First-principles data

HSEsol gives Fe2VSn (Fm-3m) a Fe spin moment of 2.66 Bohr magnetons and a V spin moment of 0.00 Bohr magnetons. AM05 gives orthorhombic Sr2Si5N8 (Pmn2_1) an atomic volume of 12.2 Å³/atom. vdW-DF3-opt2 predicts that monoclinic EuKPSe4 (P2_1/m) has an atomic volume of 28.1 Å³/atom. Measurements on EuKPSe4 (P21/m) find a volume of 29.30 Å³/atom (173 K, diffraction). LAK gives rock-salt EuS (Fm-3m) an elastic stiffness constant C33 of 135 GPa, an elastic stiffness constant C44 of 29.8 GPa and an elastic stiffness constant C66 of 29.8 GPa. When it is measured, the C44 is 27 GPa (ultrasonic velocity). vdW-DF2 gives AuCu3-type Pt3Lu an atomic volume of 18.8 Å³/atom. Experimentally, it has a volume of 16.33 Å³/atom (diffraction). SCAN gives LiAlO2 (P41212) a formation enthalpy of -3.00 eV per atom. In the lab, LiAlO2 (P41212) shows a formation enthalpy of -1190 kJ/mol (298 K, Kubaschewski's thermochemical tables). r²SCAN+D4 predicts that monoclinic V3BiPb3O12 (Cc) has a calculated bandgap energy of 2.92 eV. rev-vdW-DF2 predicts that NdPt2 (Fd-3m) has a lattice constant a of 7.755 Å. As measured, NdPt2 (Fd-3m) has a = 7.694 Å (C15 Cu2Mg type). r²SCANh predicts that fangite (Tl3AsS4) has a formation enthalpy of -0.40 eV per atom. DFT-PBEsol predicts that chalcopyrite ZnGeP2 (I-42d) has a calculated smallest valence-to-conduction band separation at the same k-point of 1.24 eV. When it is measured, the smallest direct gap is 2.34 eV (300 K, reflectance spectra). DFT-PBE gives D024 ZrPd3 (P63/mmc) a lattice constant c of 9.344 Å. Experiment gives it a = 5.623, c = 9.254 Å (TiNi3 type). AM05 predicts that orthorhombic caesium thiocyanate (Pnma) has an atomic volume of 28.4 Å³/atom. In experiments on CsSCN (Pnma), the volume is 26.31 Å³/atom (diffraction). MS2 predicts that rhombohedral sodium metaborate (R-3c) has an atomic volume of 10.7 Å³/atom. Experimentally, NaBO2 (R-3c) has a volume of 11.08 Å³/atom (diffraction). r²SCAN+rVV10 predicts that cubic niobium iron antimonide (F-43m) has a compression modulus of 184 GPa. DFT-PBEsol gives antifluorite disodium selenide a formation enthalpy of -1.04 eV per atom. Experiment gives it a formation enthalpy of -1.18 eV/atom (298 K, thermochemical tables). vdW-DF-cx predicts that cubic Rh3Ce (Pm-3m) has a formation enthalpy of -0.60 eV per atom. vdW-DF3-opt2 predicts that C1b SnPtMn has a lattice constant a of 6.165 Å. In experiments on it, a = 6.264 Å (diffraction). r²SCANh gives CsYTe3O8 (R-3) a formation enthalpy of -1.81 eV per atom. BEEF-vdW predicts that naquite (iron monosilicide) has a compression modulus of 218 GPa. Measurements on it find a bulk modulus of 184.7 GPa (B20, powder, 300 K, X-ray diffraction in diamond anvil cell). r²SCAN0 gives perovskite europium manganite a G_iso of 83.7 GPa, a polycrystalline elastic modulus E of 216 GPa, a polycrystalline Poisson's ratio ν of 0.291, an elastic stiffness constant C11 of 205 GPa, an elastic stiffness constant C12 of 145 GPa and an elastic stiffness constant C13 of 106 GPa. LAK gives orthorhombic SiP (Cmc21) a calculated bandgap energy of 1.82 eV. Measurements on it find a band gap of 1.71 eV. LAK gives Au (Fm-3m) a compression modulus of 98 GPa. As measured, it has a bulk modulus of 167 GPa (fcc, ultrasonic). HSEsol predicts that Li2MoO3(TeO3) (P21/c) has a formation enthalpy of -1.84 eV per atom. G₀W₀@r²SCAN predicts that cubic zinc monoselenide (using the r²SCAN-relaxed structure) has a calculated bandgap energy of 2.76 eV. Measurements on it find a band gap of 2.8 eV (0 K).